Compound & Space group & experiment & Theory & Bulk modulus [GPa] \\
\hline
rhombohedral ordered ScTe$_{0.5}$S$_{0.5}$ & R3m, no. 160 & - & DFT (r2SCAN) & 86 \\
rhombohedral Sb$_{2}$TeBr & R$\bar{3}$m, no. 166 & - & r²SCAN+rVV10 & 23 \\
Hf2GaN & P63/mmc & - & DFT (r2SCAN) & 172 \\
trigonal Au$_{4}$In$_{3}$Sn$_{2}$Sb & P3m1, no. 156 & - & DFT (PBEsol) & 82 \\
tetragonal Nb$_{5}$Sb$_{4}$ & I4/m, no. 87 & - & DFT (r2SCAN) & 100 \\
triclinic Y$_{2}$CuGe$_{4}$O$_{12}$ & P$\bar{1}$, no. 2 & - & r²SCAN+U+rVV10 & 97 \\
orthorhombic copper cadmium germanium sulfide & - & - & DFT (r2SCAN) & 76 \\
orthorhombic NbNiAl & Amm2, no. 38 & - & DFT (r2SCAN) & 178 \\
cubic MgMo$_{2}$O$_{4}$ & Fd$\bar{3}$m, no. 227 & - & r²SCAN+U+rVV10 & 161 \\
rhombohedral ZnIn$_{2}$SnO$_{6}$ & R3, no. 146 & - & r²SCAN+rVV10 & 172 \\
Ca2Mg2As2O & I4/mmm & - & r²SCAN+rVV10 & 73 \\
hexagonal SmMgTl & P$\bar{6}$2m, no. 189 & - & r²SCAN+rVV10 & 60 \\
2H-copper aluminum oxide & - & CuAlO2 (R-3m): bulk modulus = 200 GPa (high-pressure X-ray diffraction) & r²SCAN+U+rVV10 & 189 \\
rhombohedral RbSbTe$_{2}$ & R$\bar{3}$m, no. 166 & - & r²SCAN+rVV10 & 30 \\
monoclinic Zr$_{2}$NiP & P2$_{1}$/m, no. 11 & - & DFT (r2SCAN) & 162 \\
orthorhombic Gd$_{3}$MoO$_{7}$ & P2$_{1}$2$_{1}$2$_{1}$, no. 19 & - & r²SCAN+U & 125 \\
orthorhombic MnFe$_{2}$Ga$_{3}$ & Cmmm, no. 65 & - & DFT (r2SCAN) & 127 \\
ZrBeB & P-6m2 & - & DFT (r2SCAN) & 177 \\
orthorhombic ScCuSi & Pnma, no. 62 & - & DFT (r2SCAN) & 121 \\
orthorhombic ThBN & Cmcm, no. 63 & - & DFT (r2SCAN) & 197 \\
tetragonal Rb$_{2}$AlH$_{4}$F & P4/mmm, no. 123 & - & DFT (r2SCAN) & 23 \\
trigonal InSiS$_{3}$ & P$\bar{3}$1m, no. 162 & - & DFT (r2SCAN) & 26 \\
cubic PdCdSb & F$\bar{4}$3m, no. 216 & - & DFT (r2SCAN) & 94 \\
tetragonal CoNiPt$_{2}$ & P4/mmm, no. 123 & - & DFT (r2SCAN) & 228 \\
trigonal Zr$_{2}$CoCuSn$_{2}$ & P3m1, no. 156 & - & DFT (r2SCAN) & 115 \\
tetragonal FeGaAl & P4/nmm, no. 129 & - & DFT (r2SCAN) & 122 \\
cubic Ba$_{8}$SrB$_{6}$N$_{12}$ & Pm$\bar{3}$m, no. 221 & - & DFT (r2SCAN) & 68 \\
hexagonal Mn$_{2}$V$_{3}$O$_{8}$ & P6$_{3}$mc, no. 186 & - & DFT (r2SCAN) & 148 \\
trigonal Ca$_{2}$H$_{3}$Br & P$\bar{3}$m1, no. 164 & - & DFT (r2SCAN) & 45 \\
monoclinic SrIBr$_{2}$ & C2/m, no. 12 & - & r²SCAN+rVV10 & 11 \\
tetragonal CuGaSnSe$_{4}$ & I$\bar{4}$, no. 82 & - & DFT (r2SCAN) & 39 \\
IrVO5 & C2/c & - & r²SCAN+U & 66 \\